Simulation summary

BaAs (P-6m2)
functional: PBEsol
volume: 35.0 Å^3/atom

Mg2In (Immm)
functional: RPA@r2SCAN
remark: doubtful: it includes the strain energy of another functional's geometry
E_form: -0.08 eV atom⁻¹

Al4GaN5 (Immm), -3.6% biaxial strain in the (001) plane
functional: HSE06
calculated direct gap Eg,dir: 4.453 eV

SbNbO4 (Cmc21)
functional: PBEsol
calculated energy band gap: 2.09 eV
experiment: SbNbO4 (Pna21): band gap = 3.1 eV (powder, diffuse reflectance)

Ca2PbSb2 (Immm)
functional: HISS
wavenumber of the lowest-lying optical phonon at the Brillouin zone centre (negative if imaginary): 63.88 cm-1

Sn9Si (R3m), under biaxial strain of +3% in the (0001) plane
functional: r²SCAN
remark: without LO-TO splitting
highest Γ-point phonon frequency: 313 cm-1

Sc4Te3SeS3 (C2)
functional: r²SCAN
calculated direct gap Eg,dir: 1.315 eV

Cs2K2ZnSb2 (R-3m)
functional: DD-r2SCANH
calculated direct gap Eg,dir: 2.296 eV

FrScO2 (P63/mmc)
functional: PET-MAD-S 1.6 (machine-learned potential)
Hill shear modulus: 44.47 GPa
Young's modulus (Voigt–Reuss–Hill average): 118.1 GPa
elastic stiffness c11: 206.9 GPa
elastic stiffness c12: 84.25 GPa
elastic stiffness c13: 48.37 GPa
elastic stiffness c33: 257.3 GPa

Cd3Zn2Te5 (I-4m2)
functional: PET-OMat-S (machine-learned potential)
wavenumber of the lowest-lying optical phonon at the Brillouin zone centre (negative if imaginary): 31.52 cm-1

stannite-type Cu2ZnGeS4, under biaxial strain of -0.5% in the (001) plane
functional: HSE06
wavenumber of the lowest-lying optical phonon at the Brillouin zone centre (negative if imaginary): 81.98 cm-1

Ti3Ga (Pm-3n)
functional: PBEsol
DOS near EF (about ±0.2 eV): 1.205 states/eV per atom

Sn2CuIn (P4/mmm), at the lattice parameters of Ag2CuIn
functional: PBEsol
remark: doubtful
average vF: 11.16 10⁵ m/s

Zr3Pt4Sb4 (I-42m)
functional: HISS
remark: doubtful
harmonic mean of the directional hole effective masses: 0.494 mₑ

cubic Laves phase TiCr2, uniaxial strain ε = -0.5% along [111]
functional: LDA
volume: 12.6 Å^3/atom
experiment: unstrained TiCr2 (P63/mmc): volume = 14.05 Å³/atom (diffraction)

Li5NBr2 (Immm), under +3.38% shear between [010] and [100]
functional: PET-OMat-S (machine-learned potential)
remark: without LO-TO splitting
highest Γ-point phonon frequency: 642 cm-1